Calculated properties

KLa$_{2}$FeO$_{4}$ in P$\bar{3}$m1, #164 / DFT-r2SCAN / computed electronic band gap 0.25 eV
Sc3P4 in P4/nmm / a learned potential, on a structure that the potential relaxed and DFT didn't / volume of the MLFF-optimized structure without DFT optimization 17.64 Å³ per atom / energy of formation ΔE$_{f}$ from a machine-learned interatomic potential at the geometry optimized with that potential rather than DFT -1.228 eV per atom / ML-potential decomposition energy (negative if stable, structure relaxed by the potential and not by DFT) 173 meV per atom
Pt$_{2}$Te$_{3}$ in R$\bar{3}$m, #166 / r²SCAN+rVV10 / formation energy per atom -0.41 eV per atom
Eu2MgF6 in I4/mmm / DFT-r2SCAN / mass density 6.17 g/cm³ / formation energy with respect to competing phases 51 meV per atom / cohesive energy (E$_{coh}$) 5.22 eV per atom
Ca2NBr in R-3m / DFT-HSE06 / formation energy per atom -1.46 eV per atom
MnV$_{2}$O$_{6}$ (manganese metavanadate) in I4/mmm, #139 / DFT-PBE / computed minimum vertical gap between the valence and conduction bands 1.28 eV; vs experiment: MnV2O6 (C2/m): smallest direct gap = 1.44 eV (powder, diffuse reflectance)
AgGe$_{2}$SbTe$_{4}$ in R$\bar{3}$m, #166 / DFT-r2SCAN / mass density 6.62 g/cm³ / cohesive energy (E$_{coh}$) 2.82 eV per atom
Sr2CrRuO6 in R-3, transition: Curie / r²SCAN linear response, Monte Carlo / Curie temperature from linear response 569 K
LiV$_{3}$O$_{6}$ in Cm, #8 / DFT-r2SCAN / mass density 4.36 g/cm³ / formation energy with respect to competing phases 12 meV per atom / cohesive energy (E$_{coh}$) 5.89 eV per atom
Li3Nb6O11 in P-3m1 / DFT-r2SCAN / formation energy per atom -2.51 eV per atom
kappa-Co$_{3}$AlC, no spin / DFT-r2SCAN / bulk modulus B 254 GPa
Ba$_{2}$PbTiO$_{6}$ in Amm2, #38 / DFT-HSE06 / computed electronic band gap 1.69 eV
Li2O2 in P21/c, element: Li / DFT-r2SCAN / E$_{bind}$ (least tightly bound Li atom) 3.81 eV / deintercalation potential of the least strongly bound Li atom 3.81 V / negative of the relaxation volume of the lowest-energy Li vacancy -4.8 Å³ / net magnetic moment of the cell with one Li atom removed relative to the pristine cell 1 μB
TbHTe in P$\bar{6}$m2, #187 / r²SCAN+rVV10 / elastic shear modulus 59 GPa / elastic modulus 142 GPa
TlBa$_{2}$I$_{5}$ in Cc, #9 / DFT-PBE / volume 56.2 Å³ per atom
LiCrPO4 in Fdd2 / r²SCAN+U+rVV10 / net magnetization 0.00 μB/atom